Computed values

HSE06 gives ordered Mo0.25W0.75S2 in No. 160 a calculated band-gap energy of 1.4 eV. Measurements on Mo0.25W0.75S2 (R3m) find an optical gap of 1.9 eV (nanostructure, 1 layer, 295 K, reflectance contrast).

GGA-PBEsol gives Au2In3Sn in No. 160 (+1.5% uniaxial strain along [1-100], other dimensions held) a calculated band-gap energy of 0.0 eV.

GGA-PBEsol predicts that Fe5Pt3Ni2 in P4/mmm (at 5 GPa) has a calculated band-gap energy of 0.0 eV.

RPBE predicts that Fe2CoNiB2 in No. 42 (+0.75% biaxial strain in the (001) plane) has a calculated band-gap energy of 0.0 eV.

PBE+D3(BJ) predicts that GaBNAs in No. 187 has a calculated band-gap energy of 0.6 eV.

HSE06@PBE gives ordered Ga0.5Al0.5N in No. 156 a calculated band-gap energy of 4.1 eV.

GGA-PBE gives SnGeN2 in Ima2 (+3% biaxial strain in the (010) plane) a calculated band-gap energy of 0.8 eV.

r²SCAN gives ordered Cd0.4Mg0.6O in No. 119 a calculated band-gap energy of 1.4 eV.

LDA gives IrPtO4 in No. 65 (+2% uniaxial strain along [100]) a calculated band-gap energy of 0.0 eV.

r²SCAN gives Sn5SiGe6 in No. 157 (+2% biaxial strain in the (0001) plane) a calculated band-gap energy of 0.0 eV.

PBE0 predicts that B2NP in No. 156 has a calculated band-gap energy of 1.7 eV.

HSEsol predicts that ScGe2SbTe5 in No. 156 (-0.75% biaxial strain in the (0001) plane) has a calculated band-gap energy of 0.7 eV.

HSE06 gives a 2D sheet of copper tungsten sulfide (+2% uniaxial strain in its plane, at right angles to a shortest lattice vector) a calculated band-gap energy of 2.5 eV.

GGA-PBEsol gives Ta2NbW2C5 in No. 166 (at 5 GPa) a calculated band-gap energy of 0.0 eV.

HSE06@PBE gives CaMg2Sb2 in No. 164 (+1.5% biaxial strain in the (0001) plane) a calculated band-gap energy of 1.2 eV.

HSE06 predicts that MgZrTiO5 in Amm2 has a calculated band-gap energy of 4.7 eV.

GGA-PBE predicts that Au2BiAsO8 in No. 5 (+1% uniaxial strain along [100]) has a calculated band-gap energy of 1.1 eV.

r²SCAN gives WVO4 in No. 65 (spins alternating (010) planes) a calculated band-gap energy of 0.0 eV.

GGA-PBE predicts that HfNiSi2 in Pmma (at 3 GPa) has a calculated band-gap energy of 0.0 eV.

MS2 predicts that Ti2VTa2C5 in No. 166 (+3% biaxial strain in the (0001) plane) has a calculated band-gap energy of 0.0 eV.

LDA gives w-aluminum nitride a calculated band-gap energy of 4.4 eV. When it is measured, the band gap is 6.2 eV (2H, 300 K).

HSE06@PBE gives Cd2InGa3O8 in R-3m (-1.2% biaxial strain in the (0001) plane) a calculated band-gap energy of 2.9 eV.

GGA-PBEsol gives PbSiCSn in No. 8 a calculated band-gap energy of 0.0 eV.

GGA-PBE predicts that ordered Mg0.5Cd0.5C6 in No. 191 (at 20 GPa) has a calculated band-gap energy of 0.0 eV.

HSE06@PBE predicts that ordered CdSe0.25Te0.75 in No. 8 (+1.2% biaxial strain in the (100) plane) has a calculated band-gap energy of 1.1 eV.

HSE06@PBE gives GaAl2InO6 in No. 146 (+0.75% shear strain between [1-100] and [0001]) a calculated band-gap energy of 4.9 eV.

HSE06 predicts that TiTaO4 in P-421m (-2.25% biaxial strain in the (001) plane) has a calculated band-gap energy of 1.8 eV.

PBE0@PBE gives a 2D sheet of lead selenite (-1.5% biaxial strain in its plane) a calculated band-gap energy of 5.7 eV.

HSEsol predicts that double perovskite barium yttrium tantalate in No. 225 has a calculated band-gap energy of 4.9 eV. Experiment gives it a band gap of 4.6 eV (powder, diffuse reflectance).

r2SCAN+D3(BJ) predicts that H12CuGeN2O6 in No. 2 has a calculated band-gap energy of 1.6 eV.

HSE06@PBE predicts that Pb3SeO6 in No. 63 (on the lattice of Pb3SO6) has a calculated band-gap energy of 3.0 eV.

rev-vdW-DF2 gives TiSSe in No. 156 (on the lattice of SnSSe) a calculated band-gap energy of 0.0 eV.